Simulation summary

neptunium in P4/nmm was studied in PBEsol+SOC, where its mean density of states in a window of roughly ±0.2 eV centred on EF equals 2.417 states/eV per atom.

Within PET-OMat-S (machine-learned potential), Ag2Mn in C2/m ((010) plane strained biaxially by +0.5%) is found to have an E_strain of 0.172 meV atom⁻¹ and a ⟨σ∥⟩ (tension positive) of 0.332 GPa.

Hg3S2Te in Cc (P1 order) was studied in Stillinger-Weber (force field), where its K0 equals 57 GPa.

MgCd5Se4Te2 in P3m1 (uniaxial strain ∥ [11-20]: +1.6%) was studied in PET-OMAD-S (machine-learned potential), where its V/N equals 29.9 Å³ per atom.

Within SG4, ZrCaSiGeO7 in P1 ((001) plane strained biaxially by -0.8%) is found to have a V/N of 12.8 Å³ per atom.

Within PET-OMat-S (machine-learned potential), Cu7Rh in P-6m2 is found to have a Voigt–Reuss–Hill shear modulus of 26.09 GPa, an E_Hill of 73.35 GPa, an elastic stiffness coefficient c11 of 195.4 GPa, an elastic stiffness coefficient c12 of 137.6 GPa, an elastic stiffness coefficient c13 of 62.90 GPa and an elastic stiffness coefficient c33 of 252.8 GPa.

CoAu2Nb in P4/mmm was studied in SevenNet-0 (machine-learned potential) (remark: doubtful: it relaxed to a cell whose proportions differ from the given one's by over 8%), where its elastic stiffness coefficient c44 equals 45.45 GPa, its Poisson's ratio (Voigt–Reuss–Hill average) equals 0.411, its longitudinal acoustic velocity (polycrystalline average) equals 4.316 km/s, its polycrystalline shear wave velocity equals 1.679 km/s and its ΘD (elastic) equals 223.9 K.

Within DFT-HSE06, TiCoPtAl in P4222 is found to have a mean density of states in a window of roughly ±0.4 eV centred on EF of 0.508 states/eV per atom.

Within DFT-r2SCAN, Ta2W4Mo in R-3m (+2.4% uniaxial strain along [0001], other dimensions held) is found to have a mean nearest-neighbour distance of 2.752 Å, a distance from molybdenum to the closest atom in its first coordination shell of 2.769 Å and a largest Mo–ligand distance in the first coordination shell of 2.828 Å.

Within rev-vdW-DF2, TaSeS in R3m (R3m order with 15% unlike pairs) is found to have a V/N of 20.6 Å³ per atom.

ordered Hf0.2Ti0.8N in Immm (uniaxial strain ∥ [010]: +0.5%) was studied in rev-vdW-DF2, where its mean density of states in a window of roughly ±0.2 eV centred on EF equals 0.417 states/eV per atom.

Within MACE-MPA-0 (machine-learned potential), BiLaO3 in P-3m1 is found to have a minimum optical phonon frequency ω_min at the Γ point (imaginary modes negative) of 28.76 1/cm.

Within DFT (LDA), Al5Cu2Ru3 in P2/m (remark: doubtful: it includes the strain energy of another functional's geometry) is found to have a formation energy from the elements of -0.56 eV atom⁻¹.

Ir8W in I4/mmm was studied in DFT-PBEsol, where its minimum optical phonon frequency ω_min at the Γ point (imaginary modes negative) equals 110.2 1/cm.

rock-salt caesium chloride in Fm-3m was studied in DFT-PBEsol (remark: without LO-TO splitting), where its ω_max(Γ) equals 98 1/cm. When CsCl (Pm-3m) is measured, the highest zone-centre phonon is 101 cm⁻¹ (film, far-infrared transmission).

CsGeSbBr6 in P312 was studied in DFT-r2SCAN, where its K0 equals 12 GPa.